RbHSeO4 (rubidium hydrogen selenate) (P212121) was studied in r2SCAN meta-GGA, where its electron effective mass equals 0.65 m_e.
Within r2SCAN+U, NaPu2Br6 (R3) is found to have a minimum Na–Br interatomic distance of 2.94 Å and a minimum Pu–Br interatomic distance of 2.95 Å.
Within r2SCAN meta-GGA, Ba2Au2SnAs (P-6m2) is found to have an optical absorption per unit volume of a small spherical particle in water between 400 and 700 nm of 20 μm²/μm³ and an optical absorption per unit volume of a small spherical particle in water between 700 and 1350 nm of 5.2 μm²/μm³.
Within r2SCAN meta-GGA, Pd2CuAg5 (Pbam) is found to have a minimum Pd–Cu interatomic distance of 2.75 Å, a minimum Pd–Ag interatomic distance of 2.77 Å and a minimum Ag–Ag interatomic distance of 2.79 Å.
Within r2SCAN+rVV10, C12H9NO3S2 (P-1) is found to have a ⟨V_Bader⟩(C) of 9.0 Å^3, a ⟨V_Bader⟩(H) of 6.2 Å^3, a ⟨V_Bader⟩(O) of 13.7 Å^3, a ⟨V_Bader⟩(N) of 22.4 Å^3 and a ⟨V_Bader⟩(S) of 23.7 Å^3.
Ti3SiN2 (P63/mmc) was studied in r2SCAN meta-GGA, where its elastic modulus c11 equals 366 GPa, its elastic modulus c12 equals 124 GPa, its elastic modulus c13 equals 150 GPa, its elastic modulus c33 equals 401 GPa and its elastic modulus c44 equals 171 GPa.
Experiment gives WSe2 (1H monolayer, P63/mmc) a hole mass of 0.42 m_e (monolayer, doped, scanning SET compressibility). Experiment gives WSe2 (monolayer, P63/mmc) a hole mass of 0.45 m_e (monolayer, temperature dependence of Shubnikov-de Haas oscillation amplitude). 3R-tungsten diselenide was studied in r2SCAN+rVV10, where its valence-band hole effective mass within the ab plane equals 0.80 m_e and its effective mass of holes in the c direction equals 0.94 m_e.
Tm5Sb3 (P63/mcm) was studied in r2SCAN+rVV10 (remark: metallic, and in good metals electrons carry most of the heat), where its B/G equals 1.81, its longitudinal sound velocity equals 3.72 km/s, its transverse wave speed cT equals 2.10 km/s, its vm equals 2.33 km/s, its Debye temperature TD equals 235 K and its κph,min equals 0.51 W m-1 K-1.
Within r2SCAN+rVV10, Na4PmTm3Te8 (R-3m) is found to have an energy offset between the first and second valence bands of 0.00 eV.
Within r2SCAN meta-GGA, Co2AlB2 (Cmmm) is found to have an imaginary part of the interband dielectric function at 3 eV of 9.9 and an imaginary part of the interband dielectric function at 5 eV of 10.
Within r2SCAN meta-GGA, SrLa2Rh (P63/mmc) is found to have a cell volume per atom of 39.4 A^3/atom.
Within r2SCAN meta-GGA, MgInAlF6 (P312) is found to have an elastic modulus c11 of 90.8 GPa, an elastic modulus c12 of 43.9 GPa, an elastic modulus c13 of 25.3 GPa, an elastic modulus c33 of 52.4 GPa, an elastic modulus c44 of 10.4 GPa and an elastic modulus c15 of 3.6 GPa.
Within r2SCAN+rVV10, FeAuTe4 (C2/m) is found to have a resistivity × MFP, worst axis of 31.4 ×10⁻¹⁶ Ω m² and a current spin polarization of 44 %.
Within r2SCAN meta-GGA, LaYSc2Se4 (P2/m) is found to have a cell volume per atom of 23.2 A^3/atom.
Mo4Fe3 (P6/mmm) was studied in r2SCAN meta-GGA, where its molybdenum 4d density of states at the Fermi energy per eV per molybdenum atom equals 0.89 and its iron 3d density of states at the Fermi energy per eV per iron atom equals 0.84.
Rb3AuGe4 (Pmmn) was studied in r2SCAN meta-GGA, where its conduction-band density-of-states effective mass equals 1.0 m_e, its conduction-band effective DOS at room temperature equals 2.6e+19 cm^-3, its energy difference between the first and second conduction bands equals 0.00 eV, its effective mass (holes) equals 0.59 m_e, its density-of-states mass md* for holes equals 3.4 m_e and its valence band effective density of states Nv at room temperature equals 1.5e+20 cm^-3.
GdSc(BO3)2 (R-3) was studied in r2SCAN meta-GGA, where its E_VBM − E_VBM(opposite spin) equals 0.18 eV and its energy separation between the spin-up and spin-down conduction band minima equals 0.42 eV.
Within r2SCAN meta-GGA, Ni6AlB3 (Cmc21) is found to have an average imaginary part of the interband relative permittivity (800–2500 nm) of 35.
Within r2SCAN meta-GGA, AuAlS2 (P63/mmc) is found to have an ab-plane effective electron mass of 0.34 m_e and an electron mass parallel to the c-axis of 0.28 m_e.
Within r2SCAN meta-GGA, HfPdPtAu (I-4m2) is found to have an optical absorption per unit volume of a small spherical particle in water between 400 and 700 nm of 9.7 μm²/μm³ and an optical absorption per unit volume of a small spherical particle in water between 700 and 1350 nm of 4.3 μm²/μm³.
Li3SbS4 (lithium thioantimonate) (Pmn21) was studied in r2SCAN meta-GGA, where its number of 5s electrons per antimony atom in filled states equals 1.3, its centroid of the occupied Sb 5s PDOS (E_VBM = 0) equals -10.04 eV, its number of 5p electrons per antimony atom in filled states equals 2.4, its number of 3p electrons per sulfur atom in filled states equals 4.9 and its centroid of the occupied S 3p PDOS (E_VBM = 0) equals -1.33 eV.
BaCaPt2Zn2 (P-3m1) was studied in r2SCAN meta-GGA, where its E_f equals -0.78 eV/atom.
Within r2SCAN+rVV10, Rb2GeAs2Se6 (P-3) is found to have an electron effective mass of 0.78 m_e.
RhZn (Pm-3m) was studied in r2SCAN meta-GGA, where its bulk modulus B equals 196 GPa.